DFT results

Formula  Symmetry  Case  Functional  Mean atomic volume [Å3/atom]  lab value
CaSiN2  I-42d  15 GPa  PBEsol  10.8  CaSiN2 (Pbca) at ambient pressure: volume = 12.11 Å³/atom (150 K, diffraction)